{"compound": "RbGaO2", "space_group": "Pbca", "system": "Mg on Ga's site", "method": "the study of a defect (r2SCAN, against HSE06's band edges, with one trapped carrier's self-interaction removed)", "defect's formation energy in mid-gap, under the growth that favours it [eV]": 0.44}
{"compound": "Ni2TaGa", "space_group": "Fm-3m", "system": "(111) surface, no spin", "method": "DFT (r2SCAN)", "surface energy [J/m2]": 2.10}
{"compound": "tetragonal CrO(PO₄)", "space_group": "P4/n, no. 85", "method": "r2SCAN+rVV10", "density [g/cm³]": 3.55, "energy above competing phases [meV/atom]": -18, "cohesive energy [eV/atom]": 5.22}
{"compound": "cubic Eu₃HgO", "space_group": "Pm3̄m, no. 221", "method": "r2SCAN+rVV10", "largest atomic moment [μB]": 6.72, "magnetisation [T]": 2.14, "size of the spin polarisation at Fermi level [%]": 57, "lead of parallel spins over the best other order [meV per magnetic atom]": 28}
{"compound": "trigonal strontium zinc oxide (SrZnO₂)", "space_group": "P3₁21, no. 152", "method": "DFT (r2SCAN)", "volume [Å³/atom]": 15.2, "experiment": "SrZnO2 (Pnma): volume 13.90 Å³/atom (diffraction)"}
{"compound": "rhombohedral magnesium zirconate (MgZrO₃)", "space_group": "R3c, no. 161", "method": "r2SCAN+rVV10", "formation energy [eV/atom]": -3.44}
{"compound": "TiNi15Si24", "space_group": "P3m1", "system": "(0001) surface, no spin", "method": "DFT (r2SCAN)", "surface energy [J/m2]": 1.51}
{"compound": "tetragonal YZrSn", "space_group": "P4/nmm, no. 129", "method": "DFT (r2SCAN)", "density [g/cm³]": 6.29, "energy above competing phases [meV/atom]": -12, "cohesive energy [eV/atom]": 5.07, "states at Fermi level [per eV per atom]": 0.62}
{"compound": "Sr2PtGe", "space_group": "P21/m", "method": "r2SCAN+rVV10", "bulk modulus [GPa]": 48}
{"compound": "double perovskite Ba₂YSbO₆", "method": "hybrid DFT (HSE06)", "theoretical band gap [eV]": 5.69}
{"compound": "triclinic Ca₃AlTi₂Si₃O₁₄F", "space_group": "P1̄, no. 2", "method": "DFT (r2SCAN)", "density [g/cm³]": 3.50, "energy above competing phases [meV/atom]": 4, "cohesive energy [eV/atom]": 6.44}
{"compound": "tetragonal Sr₅La₆Nb₄O₂₄", "space_group": "I4₁/a, no. 88", "method": "hybrid DFT (HSE06)", "volume [Å³/atom]": 14.2}
{"compound": "orthorhombic InV₂O₅", "space_group": "Cmcm, no. 63", "system": "(023) surface", "method": "DFT (r2SCAN)", "work function [eV]": 4.29}
{"compound": "hexagonal Nb₅Ga₄", "space_group": "P6₃/mcm, no. 193", "system": "(101̄0) surface", "method": "DFT (r2SCAN)", "remark": "on the Nb side of (10−10), next to Nb", "barrier to splitting adsorbed CH4 in r2SCAN [eV]": 0.43, "barrier to splitting gaseous CH4 in r2SCAN [eV]": 0.076, "energy of CH4's fragments side by side in r2SCAN [eV]": -1.64, "transition-state energy for splitting CH4 in r2SCAN [eV]": 0.08}
{"compound": "orthorhombic BaMg₂O₃", "space_group": "Immm, no. 71", "method": "DD-RSH-CAM with spin-orbit coupling", "theoretical excess of the least direct gap over the band gap by DD-RSH-CAM [eV]": 0.18}
{"compound": "hexagonal Pd₂Si₃", "space_group": "P6₃/mmc, no. 194", "method": "DFT (r2SCAN)", "formation energy [eV/atom]": -0.27}